First-principles data

ScNaSn (space group F-43m, cubic) by DFT (r2SCAN) -> average volume per atom 25.6 Å³ per atom
LaScO3 (space group P63/mmc), +3% uniaxial strain along [0001] by MACE-MPA-0 (machine-learned potential) -> average volume per atom 15.4 Å³ per atom [observed: unstrained LaScO3 (Pnma): volume 13.31 Å³/atom (diffraction)]